PBEsol+DMFT run on In3NiMn2 (space group P4/mmm), +3% biaxial strain in the (110) plane finished: largest persistent d-electron local moment in the paramagnet = 3.332 Bohr magnetons, maximum instantaneous local moment of a d shell = 3.512 Bohr magnetons
PET-OMat-S (machine-learned potential) run on Pd2Pt7 (space group P-62m) finished: volume per atom = 15.7 A^3/atom
r2SCAN run on B2 PdCu (space group Pm-3m) finished: volume per atom = 13.3 A^3/atom [expt.: volume = 13.34 Å³/atom (diffraction)]
PBEsol+DMFT run on Mn2Ba3O3S4 (space group P63), on the lattice of Ba3V2O3S4 finished: largest persistent d-electron local moment in the paramagnet = 4.046 Bohr magnetons, maximum instantaneous local moment of a d shell = 4.173 Bohr magnetons
optB88-vdW run on CoCr3 (space group Pm-3n) (remark: doubtful: it includes the strain energy of another functional's geometry) finished: formation energy from the elements = 0.05 eV/atom
r2SCAN+SOC run on PtMoNb2 (space group P4/mmm) finished: volume per atom = 16.7 A^3/atom
LDA run on B4BiAsSb2 (space group Amm2), -1.6% biaxial strain in the (001) plane finished: median ħω of optical transitions = 4.618 eV
r2SCAN run on Zn2PdAgTi8 (space group I4/mmm), -0.5% uniaxial strain along [001] finished: D(E) averaged from about 0.4 eV below to about 0.4 eV above EF = 0.663 states/eV per atom, strain energy per atom = 0.087 meV per atom, uniaxial stress σ (positive in tension) = -0.288 GPa